Volume: calculated and measured

LiV3O6(TeO3)2 (P-1). Calculations give 12.74 Å³/atom with r²SCAN. In the lab it is 12.83 Å³/atom (120 K, diffraction).

C5H14N2O7Se2V (P21). Calculations give 9.43 Å³/atom with r2SCAN+rVV10. Measurements give 9.72 Å³/atom (100 K, diffraction).

Rh6Sn5B2 (P-62m). Calculations give 16 Å³/atom with PBEsol, 16.21 Å³/atom with r²SCAN and 16.62 Å³/atom with PBE. In the lab it is 15.92 Å³/atom (diffraction).

C22H24O2 (P-1). Calculations give 8.52 Å³/atom with r2SCAN+rVV10. In the lab it is 9.09 Å³/atom (200 K, diffraction).

Th2SbN2 (I4/mmm). Calculations give 22.68 Å³/atom with r2SCAN+SOC, 22.84 Å³/atom with PBE and 21.92 Å³/atom with PBEsol. Experiment gives 22.25 Å³/atom (diffraction).

C9H10N2S2 (P-1). Calculations give 10.58 Å³/atom with r2SCAN+rVV10. In the lab it is 11.34 Å³/atom (295 K, diffraction).

SmCoGa (Pnma). Calculations give 21.39 Å³/atom with PBE. Experiment gives 18.65 Å³/atom (diffraction).

Be (P63/mmc). Calculations give 7.911 Å³/atom with r²SCAN, 7.88 Å³/atom with HSE06 and 7.87 Å³/atom with PBE0. Measurements give 8.11 Å³/atom (diffraction).

C16H8F8I4S2 (P-1). Calculations give 14.26 Å³/atom with r2SCAN+rVV10. Experiment gives 15.08 Å³/atom (293 K, diffraction).

delafossite CuCoO2 (R-3m). Calculations give 10.11 Å³/atom with PBE, 9.81 Å³/atom with HSE06 and 9.77 Å³/atom with r²SCAN. Experiment gives 10.05 Å³/atom (diffraction).

DyPdSn (Pnma). Calculations give 21.89 Å³/atom with r²SCAN and 22.3 Å³/atom with PBE. Experiment gives 21.63 Å³/atom (diffraction).

C2H2Cl2N2PbS2 (P212121). Calculations give 16.93 Å³/atom with r2SCAN+rVV10. Measurements give 17.56 Å³/atom (293 K, diffraction).

Ba3InSe4Cl (I4/mcm). Calculations give 30.58 Å³/atom with r2SCAN+rVV10, 31.26 Å³/atom with HSE06 and 31.31 Å³/atom with r²SCAN. Experiment gives 30.39 Å³/atom (153 K, diffraction).

Rb2NbF6 (P-3m1). Calculations give 16.79 Å³/atom with r²SCAN and 18.2 Å³/atom with PBE. Measurements give 17.03 Å³/atom (293 K, diffraction).

GdAu (Pm-3m). Calculations give 24.25 Å³/atom with PBE, 23.71 Å³/atom with r²SCAN and 22.3 Å³/atom with LDA. Measurements give 23.35 Å³/atom (diffraction).

C12H12Cl4CuN2 (P-1). Calculations give 12.77 Å³/atom with BEEF-vdW, 11.34 Å³/atom with rVV10 and 11.34 Å³/atom with HSE06+D3(BJ). Measurements give 11.58 Å³/atom (273 K, diffraction).